First-principles data

Crystal & Symmetry & System & observed & Theory & Remark & Result \\
\hline
ordered Ge0.5Si0.5C & No. 187 & P-6m2 order with 0% unlike pairs & - & rev-vdW-DF2 & - & lattice parameter a 3.168 angstrom; cell length c 6.897 angstrom; D_calc 3.456 g/cm3; mean nearest-neighbor separation 1.829 angstrom \\
Mo2N3W & No. 164 & - & - & DFT (PBE) & doubtful: it includes the strain energy of another functional's geometry & energy relative to the P-6m2 ordering -1.597 meV/atom \\
Cu3In3Sn2 & No. 99 & - & - & PET-OMAD-S (machine-learned potential) & - & V/N 20 Å³/atom \\
Al7IrPt4 & No. 10 & at 4 GPa & - & DFT (PBE) & - & V/N 17 Å³/atom \\
Mo3Nb & No. 221 & - & - & DFT (PBE) & - & frequency of the lowest Γ-point optical mode (negative values denote imaginary frequencies) 110.8 cm⁻¹ \\
ordered CdSe0.5Te0.5 & No. 115 & - & - & DFT (PBE) & doubtful: it includes the strain energy of another functional's geometry & relative energy E_rel (reference: Cm structure) -3.34 meV/atom \\
InN6Sc5 & No. 12 & - & - & RPBE & - & calculated minimum direct band gap 0.532 eV \\
N2RuW & No. 123 & on the lattice of ZrWN2 & - & DFT (PBE) & - & average DOS within approximately ±0.2 eV of the Fermi level 0.884 states/eV per atom; average vF 3.302 10⁵ m/s \\
NbO10SbTa2 & No. 25 & - & - & DFT (PBEsol) & without LO-TO splitting & highest phonon wavenumber at q = 0 (without LO–TO splitting) 861 cm⁻¹ \\
O12SrV7 & No. 148 & - & - & DFT (r2SCAN) & - & maximum local spin moment 2.020 μB \\
Zr3NbTi4Si8 & Pmm2 & - & - & DFT (r2SCAN) & - & average DOS within approximately ±0.4 eV of the Fermi level 0.518 states/eV per atom \\
orthorhombic tridymite (SiO2) & C2221 & -2% biaxial strain in the (001) plane & - & MACE-MPA-0 (machine-learned potential) & - & strain energy 2.463 meV/atom; average in-plane stress (σxx + σyy)/2 (tensile > 0) -1.329 GPa \\
K5AgS3 & P-62m & - & - & DFT (LDA) & - & formation enthalpy -1.0 eV per atom \\
CrN2Pb2 & No. 139 & - & - & rev-vdW-DF2 & - & V/N 19 Å³/atom \\
MgSc2 & No. 194 & - & - & PET-MAD-S 1.6 (machine-learned potential) & - & V/N 25 Å³/atom \\
phosphorus triiodide (PI3) & No. 148 & -1% uniaxial strain along [1-100] & unstrained PI3 (hexagonal, P63): density 4.18 g/cm³ (X-ray density) & r2SCAN+D3(BJ) & - & lattice parameter a 7.065 angstrom; cell length c 21.74 angstrom; D_calc 4.338 g/cm3; mean nearest-neighbor separation 2.489 angstrom; shortest P nearest-neighbour distance 2.488 angstrom; longest P–neighbour distance in the first coordination sphere 2.490 angstrom \\
manganese diboride (MnB2) & No. 191 & at 20 GPa & MnB2 (P6/mmm) at ambient pressure: volume 7.93 Å³/atom (diffraction) & PET-OMat-S (machine-learned potential) & - & V/N 7 Å³/atom \\
NbO6Sr2V & No. 123 & -2.25% biaxial strain in the (001) plane & - & DFT (PBE) & - & lattice parameter a 5.502 angstrom; cell length c 4.038 angstrom; D_calc 5.637 g/cm3; mean nearest-neighbor separation 2.116 angstrom; shortest V nearest-neighbour distance 1.932 angstrom; longest V–neighbour distance in the first coordination sphere 2.019 angstrom \\
AgHgAsS3 & Cc & -3% biaxial strain in the (001) plane & - & PET-MAD-S 1.6 (machine-learned potential) & - & strain energy 8.349 meV/atom; average in-plane stress (σxx + σyy)/2 (tensile > 0) -2.001 GPa \\
B2 AuMg & No. 221 & - & volume 17.31 Å³/atom (diffraction) & DFT (r2SCAN) & - & V/N 17 Å³/atom \\
tin monosulfide (SnS) & - & atomically thin sheet, +1.5% biaxial strain in its plane & - & PET-OMat-S (machine-learned potential) & - & strain energy 2.634 meV/atom; average in-plane stress σ2D (+ tensile, − compressive) 0.612 N/m \\
MoO3S6W2 & No. 65 & - & - & DFT (PBEsol) & - & lattice parameter a 9.110 angstrom; b lattice parameter 15.79 angstrom; cell length c 3.771 angstrom; D_calc 4.310 g/cm3; mean nearest-neighbor separation 2.113 angstrom \\
Li2O2Pd & No. 71 & +1% biaxial strain in the (100) plane & - & RPBE & without LO-TO splitting & highest phonon wavenumber at q = 0 (without LO–TO splitting) 540 cm⁻¹ \\
B1 rubidium bromide & - & -1% uniaxial strain along [001] & unstrained RbBr (Fm-3m): band gap 7.7 eV (single crystal) & DFT (LDA) & - & calculated band gap Eg 3.9 eV \\